DFT results

## Hg$_3$ZnS$_4$ in P-43m, no. 215
HISS results
computed bandgap: 1.43 eV

## BaYCuSe$_3$ in Cmcm, no. 63, biaxially strained by -2% in the (001) plane
HSE06 hybrid DFT results
computed bandgap: 1.70 eV

## ZrMo$_2$SiC$_4$ in P3m1, no. 156, biaxially strained by +1% in the (10-10) plane
r2SCAN meta-GGA results
computed bandgap: 0.00 eV

## Ba$_6$Se$_3$Te$_2$S in C2/m, no. 12
revPBE0 results
computed bandgap: 3.36 eV

## AuIn$_4$AlSe$_8$ in P-42m, no. 111
HSE06 hybrid DFT results
computed bandgap: 1.09 eV

## Ni$_2$AuZn$_3$ in P4/mmm, no. 123
HSE06 hybrid DFT results
computed bandgap: 0.00 eV

## MoCoRh$_5$In in Pmmm, no. 47
GGA-PBEsol results
computed bandgap: 0.00 eV

## YRuGa in P-6m2, no. 187
HSE06 hybrid DFT results
computed bandgap: 0.00 eV

## BaNiSnGe$_2$ in I4mm, no. 107
WC results
computed bandgap: 0.00 eV

## sinoite (disilicon dinitride oxide)
HSE06 hybrid DFT results
computed bandgap: 6.64 eV

## ScPdCdZn in F-43m, no. 216, constrained to the ScPdAuZn lattice
HSE06 hybrid DFT results
computed bandgap: 0.00 eV

## Ca$_2$IrPtZn in Cm, no. 8
GGA-PBEsol results
computed bandgap: 0.00 eV

## Zr$_2$MoAu in Fm-3m, no. 225, biaxially strained by +3% in the (001) plane
GGA-PBEsol results
computed bandgap: 0.00 eV

## LaAl in P6$_3$/mmc, no. 194, constrained to the SrAl lattice
HSE06 hybrid DFT results
computed bandgap: 0.00 eV
measured: unstrained LaAl (Cmcm): band gap 0 eV (a metal, no gap)

## ordered HgS0.2Se0.2Te0.6 in No. 160, +2% uniaxial strain along [0001]
SOGGA results
computed bandgap: 0.00 eV

## Sb$_2$O$_2$Se in I4/mmm, no. 139
PBE0 results
computed bandgap: 1.14 eV

## Ba$_{10}$CaLa in I4/mmm, no. 139
r2SCAN meta-GGA results
computed bandgap: 0.00 eV

## Zr2CoSi2 in C2/m
HISS results
computed bandgap: 0.00 eV

## Ti$_2$Se in P6$_3$/mmc, no. 194
TM results
computed bandgap: 0.00 eV

## Cu6MgAl in P-6m2, on the lattice of Cu6ZnAl
HSE06 hybrid DFT results
computed bandgap: 0.00 eV

## Ti$_6$HfSiC$_4$ in P-6m2, no. 187
vdW-DF2 results
computed bandgap: 0.00 eV

## ZrLiSi in P-6m2
OFR2 results
computed bandgap: 0.00 eV

## LaAg$_3$Zn$_2$ in P6/mmm, no. 191, constrained to the LaPt$_3$Zn$_2$ lattice
HSEsol results
computed bandgap: 0.00 eV

## Mg3ZnO4 in Pmmm, at 12 GPa
HSE06 hybrid DFT results
computed bandgap: 5.28 eV

## Mg$_3$LaAl$_8$ in P3m1, no. 156
DFT-LDA results
computed bandgap: 0.00 eV

## K$_2$LiAgThO$_4$ in Cm, no. 8
HSE06 hybrid DFT results
computed bandgap: 3.75 eV

## Sr2Mn3As2O2 in I-4m2, on the lattice of Ba2Mn3As2O2
PBEsol+DMFT results
computed bandgap: 0.00 eV

## CrCo$_2$In Heusler alloy
r2SCAN+rVV10 results
computed bandgap: 0.00 eV

## In2Al3GaAs4P2 in Cm, at 2 GPa
evGW@r2SCAN results
computed bandgap: 1.60 eV

## KAlS$_2$ in I-42d, no. 122
HSE06 hybrid DFT results
computed bandgap: 4.82 eV

## Cd$_2$Zn$_2$TeS$_3$ in Cm, no. 8
PBEsol+D3(BJ) results
computed bandgap: 0.26 eV

## antimony trisulfide in P-1, no. 2
optB88-vdW results
computed bandgap: 1.54 eV
measured: Sb2S3 (Pnma): band gap 1.7 eV (0 K)